At the PBEsol level, beta-gallium oxide(100) (11.9-Å-thick slab) shows a mean nearest-neighbor separation of 1.865 angstrom, a slab thickness between the outermost nuclei of 10.04 angstrom and a shortest interatomic distance of 1.829 angstrom.
At the rSCAN level, a (111) thin film of ordered Mg0.75Cd0.25 (about 8 Å thick, with bismuth in place of the outermost cadmium) shows an electron work function of 3.90 eV.
At the r2SCAN+rVV10 level, TlSe-type thallium indium disulfide(100) (7.7-Å-thick slab) shows a surface energy γ of 0.34 J/m^2.
Experimentally, CdAg (Pm-3m) has a volume of 18.46 Å³/atom (diffraction). According to PET-MAD-S 1.6 (machine-learned potential), CdAg [R-3m] has a mean atomic volume of 18.8 Å3/atom.
According to PBE, TaPbSe2 [P-6m2] has a ΔH_f of -0.66 eV atom⁻¹.
According to revPBE, a nanosheet of ZrSn3Se8 has an E_vac − E_VBM of 6.11 eV.
At the PBEsol level, neutral interstitial H in tetragonal mercury selenide [I-4m2, no. 119] (32-atom supercell at -0.75% (001) epitaxial strain) shows a maximum host-atom displacement Δr_max of 0.698 angstrom.
According to PBE+D3(BJ), a nanosheet of trigonal SnSSe [P3m1, no. 156] (1-layer) (remark: doubtful) has an E_vac − E_VBM of 6.31 eV.
At the r2SCAN level, monoclinic BeCd2 [C2/c, no. 15] (remark: doubtful: it includes the strain energy of another functional's geometry) shows an alloy formation energy referenced to the P63/mmc phases of beryllium and cadmium of 260.8 meV/atom.
According to rSCAN, a neutral Ca vacancy in orthorhombic LiCaN [Pnma, no. 62] (cell size N_atoms = 24) has a total magnetic moment per cell of 2 Bohr magnetons and a max. atomic spin moment m_s of 0.462 Bohr magnetons.
At the LDA level, Ge substituting for Ga (site 3 of 4) in trigonal Ga4TeSe2S [P3m1, no. 156] (1/16 substitution) (remark: doubtful) shows a total magnetic moment per cell of 0.000 Bohr magnetons and a max. atomic spin moment m_s of 0.000 Bohr magnetons.
At the PBE level, monoclinic GeSi2N4 [P2_1/m, no. 11] shows an a of 7.788 angstrom, a cell parameter along the b axis of 2.983 angstrom and a lattice constant c of 7.819 angstrom.
According to PBE, tetragonal Cd2ZnTe3(100) [I-4m2, no. 119] (6.9-Å-thick slab) has a surface energy γ of 0.23 J/m^2.
At the PBE level, tetragonal Ca2HgSn [I4/mmm, no. 139] shows an a of 5.461 angstrom, a lattice constant c of 7.642 angstrom, a ρ_calc of 5.821 g/cc, a mean nearest-neighbor separation of 3.332 angstrom and an average distance from Ca to its 8 nearest neighbors of 3.332 angstrom.
At the PBEsol level, hexagonal NbCrAlC [P-6m2, no. 187] shows an a of 2.976 angstrom, a lattice constant c of 13.17 angstrom, a ρ_calc of 6.046 g/cc, a mean nearest-neighbor separation of 2.212 angstrom and a shortest interatomic distance of 1.961 angstrom.
According to PET-OMat-S (machine-learned potential), rhombohedral Na2LiAgCl4 [R-3m, no. 166] has a C44 of 9.50 GPa and a highest Γ-point phonon frequency of the simulation cell of 311.3 cm^-1.
At the vdW-DF-cx level, SiGe2N4 [I-42d] shows a formation energy referenced to the I-43d phases of Si3N4 and Ge3N4 of -0.214 meV/atom.
At the HSEsol level, a sheet of Bi4Sb2Te9 shows an EA of 4.35 eV.
At the HSE03 level, a (110) thin film of magnesium plumbide (about 10 Å thick, with tin in place of the outermost lead) shows an E_vac − E_VBM of 3.70 eV.
According to PBEsol, rhombohedral YGaO3 [R32, no. 155] has a ΔH_f of -2.69 eV atom⁻¹.
At the PBEsol level, a neutral N vacancy in trigonal TaNbCN [P3m1, no. 156] (supercell size: 36 atoms, reference: pure elements) shows a defect formation energy of 3.65 eV.
At the PBEsol level, monoclinic Ba2CaB2O6 [C2/m, no. 12] shows a ΔH_f of -2.94 eV atom⁻¹.
According to LDA, a neutral Al vacancy (next to 2 N) in orthorhombic Ga2Al2N3P [Pmm2, no. 25] (cell size N_atoms = 32) has a mean density of states in a window of roughly ±0.4 eV centred on E_F of 0.123 states/eV per atom.
According to LDA, a nanosheet of tetragonal SnPb3O4 [I4mm, no. 107] (1-layer) has a computed bandgap of 2.30 eV.